First-principles data

* BP, two-dimensional (2D) nanosheet: PET-OMat-S (machine-learned potential) mean in-plane stiffness (2D Young's modulus) 128.4 N/m
* SnSe, two-dimensional (2D) nanosheet: MACE-MPA-0 (machine-learned potential) (remark: without LO-TO splitting) maximum zone-center phonon frequency (no LO-TO splitting) 182 cm⁻¹
* orthorhombic MgZn2O3 in Cmc21, Cmc21 chemical order, 44% hetero-pairs: PBE0@PBE calculated minimum direct energy gap 3.922 eV [experiment: MgZn2O3 (alloy, P63mc): band gap 3.99 eV (film, optical transmission)]
* trigonal Cd3Se2Te in P3m1: mBJ calculated minimum direct energy gap 1.309 eV
* tetragonal Li4AgBr5 in I4/mmm: PET-MAD-S 1.6 (machine-learned potential) E_f -1.58 eV per atom
* cubic BaCaLaAsO6 in F-43m: r²SCAN calculated electronic band gap 4.19 eV
* monoclinic Mg3Sc2N4 in C2/c: GGA-PBE average Sc-site bond length (4 nearest neighbors) 2.166 Å
* cubic Ba2CoMoO6 in Fm-3m: vdW-DF2 average volume per atom 14.3 Å3/atom [experiment: volume 13.22 Å³/atom (diffraction)]
* Cd3ZnS4 in P-43m, +1% biaxial strain in the (001) plane: PET-OMat-S (machine-learned potential) lowest zone-center optical phonon frequency (negative if imaginary) 56.83 cm⁻¹
* Ga5As4Sb in Imm2, +0.5% biaxial strain in the (010) plane: GGA-PBEsol strain-induced change in total energy 0.425 meV atom⁻¹, average in-plane stress (σxx + σyy)/2 (tensile > 0) 0.683 GPa
* monoclinic Ga3Al5N3As5 in Cm, under biaxial strain of +1% in the (100) plane: PET-OMat-S (machine-learned potential) strain-induced change in total energy 1.624 meV atom⁻¹, average in-plane stress (σxx + σyy)/2 (tensile > 0) 1.347 GPa
* Zr3Al in Pm-3n, on the lattice of Nb3Al: GGA-PBE (remark: doubtful) DOS within ~0.2 eV of EF 0.970 states/eV per atom